| formula | space group | system | theory | remark | ionization potential (IP) [eV] | measured |
|---|---|---|---|---|---|---|
| orthorhombic PbCsBr3 | - | (010) surface plane, t_film = 9.1 Å | r2SCAN meta-GGA | - | 6.15 | PbCsBr3 (orthorhombic perovskite, Pnma): ionisation energy = 6.53 eV (film, UPS with fitted band onset) |
| KF | - | (001)-oriented film, thickness: approx. 14 Å | DFT (PBE) | - | 5.98 | - |
| SiGe | Imm2, orthorhombic | (110) surface plane, film thickness: 3.4 Å, termination: H | r2SCAN meta-GGA | - | 5.07 | - |
| TiO2-II | Pbcn | (100) surface, 6.8 Å film | DFT (PBE) | - | 7.78 | TiO2 (phase not stated): ionisation energy = 7.3 eV |
| Ga2TeSe | R3m, rhombohedral | free-standing 2D crystal, 1L | r²SCAN+D4 | doubtful | 5.34 | - |
| VScAs2Br2 | Pm, monoclinic | free-standing 2D crystal, 1L | r2SCAN meta-GGA | doubtful | 5.29 | - |
| Al2InN3 | P3m1, trigonal | (11-20) surface plane, t_film = 9.8 Å | DFT (PBE) | - | 5.21 | - |
| rhombohedral Bi2Se3 | R-3m, rhombohedral | free-standing 2D crystal, number of layers: 2 | r2SCAN meta-GGA | - | 5.74 | - |
| Mo2WS6 | Cm, monoclinic | free-standing 2D crystal, number of layers: 4 | HSE06@PBE | doubtful | 5.20 | - |
| InSc2N3 | P-3m1, trigonal | (10-10) surface plane, t_film = 11.2 Å | DFT (PBEsol) | - | 3.74 | - |
| In2SeS | - | free-standing 2D crystal | PBE+D3 | doubtful | 6.28 | - |
| AlInSb2 | P3m1, trigonal | (11-20) surface plane, t_film = 6.7 Å | WC | - | 5.02 | - |
| Co2SrAs2 | I4/mmm, tetragonal | (101) surface plane, t_film = 3.8 Å | DFT (PBE) | - | 4.37 | - |
| Sn4PbSeTe4 | I4mm, tetragonal | (110) surface plane, t_film = 9.6 Å | r2SCAN meta-GGA | - | 4.46 | - |
| zinc-blende GaAs | F-43m | (110) surface, 12.1 Å film | DFT (PBEsol) | - | 4.94 | ionisation energy = 5.4 eV (single crystal, (110) face, cleaved surface, photoelectric yield spectra) |
| ZrHfO4 | Pmmn, orthorhombic | (100) surface plane, t_film = 3.6 Å | DFT (PBE) | - | 6.24 | - |
| BiSbSeTe2 | R3m, rhombohedral | free-standing 2D crystal, 1L | DFT-LDA | doubtful | 5.34 | - |
| alpha-AlLiO2 | - | (11-20) surface plane, t_film = 4.2 Å | HSE06@PBE | - | 6.59 | - |
| Zn2Mg3O5 | I4/mmm, tetragonal | (110) surface plane, t_film = 4.2 Å | DFT (PBE) | - | 4.97 | - |
| Bi4Sb2Te9 | - | free-standing 2D crystal | DFT (PBEsol) | - | 5.16 | - |
| MoWTe4 | Pmma, orthorhombic | free-standing 2D crystal, number of layers: 2 | HSE06@PBE | - | 4.82 | - |
| BiSbSe3 | - | free-standing 2D crystal, at an in-plane biaxial strain of +1.5% | RPBE | doubtful | 5.68 | - |
| BiPb3Sb5Te12 | - | free-standing 2D crystal | DFT (PBEsol) | - | 5.13 | - |
| Ga2InAs3 | Cmc21, orthorhombic | (110) surface plane, t_film = 12.0 Å | DFT (PBE) | - | 4.96 | - |